trigonal intermetallic FePtSn₂ (space group P3̄m1) / PBE / formation energy: -0.22 eV per atom
tetragonal Fr₂CdSnTe₄ (francium cadmium tin telluride) (space group I4̄2m) / r2SCAN+rVV10 / volume: 40.4 Å³ per atom
cubic MgTiRh₆B (magnesium titanium rhodium boride) (space group F4̄3m), non-spin-polarized / r2SCAN / shear modulus: 106 GPa / Young's modulus: 276 GPa
cubic intermetallic Li₂AgAl (space group F4̄3m) / PBE / volume: 15.7 Å³ per atom [expt.: volume = 16.00 Å³/atom (diffraction)]